orthorhombic La$_{4}$PdO$_{8}$ in Cmmm, No. 65 / r2SCAN / volume 14.3 Å³ per atom
orthorhombic CsNpAgS$_{3}$ in Cmcm, No. 63, (001)-plane biaxial strain: +1.2% / HSE06 (remark: doubtful) / calculated band gap 1.94 eV
InAl3AsSb3 in R3m, on the lattice of InAl3PSb3 / PBEsol / calculated smallest direct gap 0.430 eV
ZnMoO3 in R3c / PBEsol / volume 10.6 Å³ per atom
tetragonal FeCu$_{12}$In$_{3}$ in P4/mmm, No. 123 / MACE-MPA-0 (machine-learned potential) / volume 13.8 Å³ per atom
rhombohedral Cu$_{2}$CrI$_{6}$ in R3, No. 146 / rev-vdW-DF2 / density 5.481 g/cm³ / mean distance to the nearest neighbour 2.537 Å / lattice constant a 6.984 Å / lattice constant c 20.24 Å / mean distance from the I site to its 2 nearest neighbours 2.622 Å
monoclinic AuHg$_{2}$GaSe$_{3}$S in Cm, No. 8 / HSE06 / calculated band gap 0.48 eV
Ti3Ir2NiZn2Si in Amm2 / PBEsol / calculated band gap 0.00 eV
rhombohedral Au$_{6}$Al in R$\bar{3}$, No. 148, pressurized to 10 GPa / EAM (force field) / volume 16.2 Å³ per atom
orthorhombic Ca$_{3}$Mn$_{2}$CoRu$_{3}$Sb$_{6}$ in F222, No. 22 / PBEsol (remark: doubtful) / volume 20.8 Å³ per atom
tetragonal Zr$_{4}$CrC$_{2}$N$_{3}$ in I4mm, No. 107 / PBEsol (remark: not the ground state) / volume 11.5 Å³ per atom
monoclinic PtPd$_{2}$Ni$_{6}$ in C2/m, No. 12 / r2SCAN / density of states within about 0.2 eV of the Fermi level 1.170 states/eV per atom / spin polarisation near the Fermi level -77.21 % / largest spin moment on one atom 0.840 μB
rhombohedral Nb$_{3}$VC$_{3}$ in R3m, No. 160 / MACE-MPA-0 (machine-learned potential) / elastic constant C11 455.6 GPa / elastic constant C12 176.4 GPa / elastic constant C13 173.3 GPa / elastic constant C33 299.9 GPa / elastic constant C44 -1.46 GPa
orthorhombic Zr$_{2}$Ti$_{4}$GeAs$_{2}$ in Amm2, No. 38, pressurized to 4.5 GPa / r2SCAN / calculated band gap 0.00 eV
A15 V$_{3}$Au, uniaxial [110] strain of -1% / r2SCAN / volume 14.2 Å³ per atom; vs observed: unstrained V3Au (Pm-3m): volume = 15.57 Å³/atom (diffraction)
orthorhombic NbWMo$_{2}$Si$_{2}$Ge$_{6}$ in Imm2, No. 44 / r2SCAN / formation energy -0.14 eV per atom
CaPdSn6 in P4/mmm / rMGGAC / density of states within about 0.2 eV of the Fermi level 0.536 states/eV per atom
tetragonal TaNbSn$_{4}$ in I422, No. 97, (110)-plane biaxial strain: +1.5% / HSE12s / volume 22.6 Å³ per atom
trigonal AlBN$_{2}$ in P3m1, No. 156 / PBEsol / calculated smallest direct gap 5.005 eV
trigonal PtSn$_{4}$S$_{8}$Se$_{2}$ in P3m1, No. 156 / mBEEF / hole mass (harmonic mean over directions) 1.587 m_e
InB3N3P in Amm2 / HSE06 (remark: doubtful: it includes the strain energy of another functional's geometry) / formation energy -0.30 eV per atom
orthorhombic Zr$_{2}$B$_{3}$ in Cmcm, No. 63, uniaxial [001] strain of +2% / HSE06 / calculated band gap 0.00 eV
rhombohedral W$_{6}$AgSe$_{8}$ in R$\bar{3}$, No. 148 / HSE03+SOC / density of states within about 0.4 eV of the Fermi level 0.421 states/eV per atom
triclinic FeWO$_{4}$ in P$\bar{1}$, No. 2 / optPBE-vdW / magnetic moment 0.67 μB per atom